DFT results

trigonal MgLiNaTe2 [P3m1, No. 156] was studied in HSE, where its calculated band gap equals 2.72 eV.

rhombohedral AuSr2As [R-3m, No. 166] was studied in B1WC, where its calculated band gap equals 0.76 eV.

Li2Ga2S3Se [C2] was studied in GGA-PBEsol, where its calculated band gap equals 2.74 eV.

Cd2SnSiAsSb3 [P1] was studied in GW (G₀W₀@HSE06), where its calculated band gap equals 0.57 eV.

Within PBEsol+SOC, LaMg6In2 [P4/mmm] (on the lattice of SrMg6In2) is found to have a calculated band gap of 0.00 eV.

rhombohedral zirconium diselenide (ZrSe2) [R-3m, No. 166] (pressurized to 2 GPa) was studied in HSE06+D3(BJ), where its calculated band gap equals 0.62 eV. As measured, ZrSe2 (1T, P-3m1) at ambient pressure has a band gap of 1.1 eV.

trigonal MnTiBa2Se6 [P-3m1, No. 164] (biaxially strained by +2.25% in the (0001) plane) was studied in DFT-LDA (remark: not the ground state), where its calculated band gap equals 0.00 eV.

tetragonal Au2Ni4MnMgN2 [I4/mmm, No. 139] (biaxially strained by -2% in the (100) plane) was studied in HSE (remark: not the ground state), where its calculated band gap equals 0.00 eV.

Within GGA-PBEsol, tetragonal SbSeO [I4/mmm, No. 139] (at the lattice parameters of SbSO) is found to have a calculated band gap of 0.00 eV.

rhombohedral HgCdO2 [R-3m, No. 166] was studied in DD-RSH-CAM, where its calculated band gap equals 2.87 eV.

beta-cristobalite silica [I-42d, No. 122] (sheared by +4.5% between the [110] and [001] axes) was studied in evGW0@r2SCAN, where its calculated band gap equals 9.37 eV. Experiment gives unstrained SiO2 (amorphous) a band gap of 8.9 eV (approximate).

monoclinic SnMnCu2TeSe3 [Cm, No. 8] was studied in HSE (remark: doubtful), where its calculated band gap equals 0.70 eV.

Within r2SCAN0, hexagonal BeLiAs [P63mc, No. 186] is found to have a calculated band gap of 2.83 eV.

trigonal Cu2Cd2Ca3As4 [P-3m1, No. 164] was studied in HSE, where its calculated band gap equals 0.95 eV.

Within LDA (VWN), hexagonal ScHAt2 [P63/mmc, No. 194] (at the lattice parameters of YHAt2) is found to have a calculated band gap of 1.60 eV.

monoclinic CdZnSSe [Cm, No. 8] (pressurized to 0.5 GPa) was studied in GW (G₀W₀@HSE06), where its calculated band gap equals 2.57 eV. Experiment gives Cd0.5Zn0.5S0.5Se0.5 (wurtzite, P63mc) a band gap of 2.43 eV (film, 300 K, optical transmission).

Within HSE, trigonal Ti2PtHfS8 [P3m1, No. 156] is found to have a calculated band gap of 0.91 eV.

Within HSE, MoWO6 [P-1] is found to have a calculated band gap of 3.00 eV.

Within GGA-PBEsol, CdCN2 [R-3m] (-1% biaxial strain in the (0001) plane) is found to have a calculated band gap of 2.24 eV.

Within HSE, cubic RuTi3 [Fm-3m, No. 225] is found to have a calculated band gap of 0.00 eV.

rhombohedral GaCu3Ti2 [R-3m, No. 166] (at the lattice parameters of Sc2Cu3Ga) was studied in PBEsol+DMFT, where its calculated band gap equals 0.00 eV.

Within HSE, triclinic ScAsS2 [P1, No. 1] is found to have a calculated band gap of 2.05 eV.

Within GW (G₀W₀@r2SCAN), Li4CuNBrCl [Imm2] (+0.5% biaxial strain in the (010) plane) is found to have a calculated band gap of 2.18 eV.

tetragonal ZnPbCdMgSe4 [I-4, No. 82] (-1% [110] uniaxial strain) was studied in HSE12s, where its calculated band gap equals 1.90 eV.

Within r²SCAN, zinc blende SiGe (pressurized to 4.5 GPa) is found to have a calculated band gap of 0.70 eV. Experiment gives Si0.5Ge0.5 (alloy, amorphous) an optical gap of 1.43 eV (film, hydrogenated a-Si,Ge:H, about 50 at.% Ge, magnetron sputtered, Tauc plot).

Within evGW0@r2SCAN, Pb5S2Se3 [I4/mmm] (-1.5% biaxial strain in the (001) plane) is found to have a calculated band gap of 0.62 eV.

cubic AgPtMo6 [Pm-3, No. 200] was studied in HSE03, where its calculated band gap equals 0.00 eV.

Within HSE, rhombohedral SnNa2TeO6 [R-3, No. 148] is found to have a calculated band gap of 2.85 eV.

monoclinic Cd2ZnMg2S2Te3 [Cm, No. 8] was studied in DD-r2SCANH, where its calculated band gap equals 2.15 eV.

Within sX-LDA, cubic Cu4IrHf [F-43m, No. 216] is found to have a calculated band gap of 0.00 eV.

Within rVV10, GaAl2Bi3 [Pmn21] (on the lattice of GaAl2Sb3) is found to have a calculated band gap of 0.00 eV.

Within B3PW91, tetragonal Ga4ScN5 [I-4m2, No. 119] (at the lattice parameters of ScAl4N5) is found to have a calculated band gap of 3.79 eV.